tetragonal FePtPd3Ni3 (P-4m2, #115); EAM (force field); bulk elastic modulus: 175 GPa
monoclinic ordered GeS0.25Se0.75 (Pm, #6), uniaxially strained by +1% along [001]; LDA; volume: 21.2 A^3/atom
high quartz (SiO2); r2SCAN; volume: 13.7 A^3/atom; vs lab value: volume 13.23 Å³/atom (diffraction)
rhombohedral Sc2AlGaO6 (R3, #146); MACE-MPA-0 (machine-learned potential); formation enthalpy: -3.09 eV/atom
cubic BaB6 (Pm-3m, #221); r2SCAN (remark: without LO-TO splitting); ω_max(Γ): 1108 cm^-1
La3Ru4Fe4B6 (Fmm2), +3% shear strain between [010] and [100]; PBEsol; mean density of states in a window of roughly ±0.4 eV centred on E_F: 0.754 states/eV per atom; DOS spin polarization near E_F: -25.52 %; highest spin magnetic moment among all atomic sites: 1.401 μ_B; E_strain: 2.590 meV per atom; shear stress τ: 2.163 GPa
gamma''-FeN, uniaxially strained by +0.8% along [110]; PBEsol; mean density of states in a window of roughly ±0.2 eV centred on E_F: 0.646 states/eV per atom; mean magnitude of the group velocity on the Fermi surface: 3.695 10⁵ m/s; E_strain: 0.451 meV per atom; uniaxial stress σ (positive in tension): 1.918 GPa
B2 TiNi; PBE; bulk elastic modulus: 158 GPa; vs lab value: bulk modulus 140 GPa (B2)
H2CdO2 (Cm), +2% uniaxial strain along [100], other dimensions held; PBEsol; E_strain: 0.936 meV per atom; uniaxial stress σ (positive in tension): 1.688 GPa
tetragonal Mg2SnCdO4 (I4mm, #107); PBEsol; average electron effective mass: 0.28 m_e
orthorhombic BaAg2SnSe4 (I222, #23); PET-OMat-S (machine-learned potential); volume: 29.5 A^3/atom; vs lab value: volume 27.81 Å³/atom (298 K, diffraction)
InN, biaxially strained by +3% in the (0001) plane, cell otherwise fixed; PBE0 (remark: doubtful: the step to a band edge, which was taken from another method's bands, may not hold here); calculated electronic band gap: 1.10 eV; vs lab value: unstrained InN (P63mc): band gap 0.7 eV (300 K, direct)
tetragonal SrSnP (P4/nmm, #129); SevenNet-l3i5 (machine-learned potential); volume: 29.1 A^3/atom
orthorhombic Ta2O5 (Pmm2, #25); PBEsol; volume: 12.3 A^3/atom; vs lab value: Ta2O5 (Pmmm): volume 12.73 Å³/atom (diffraction)
tetragonal SmSbTe (P4/nmm, #129); r2SCAN; calculated electronic band gap: 0.00 eV
cubic Mn3AsC (Pm-3m, #221); PBE (remark: not the ground state; doubtful); formation enthalpy: 0.01 eV/atom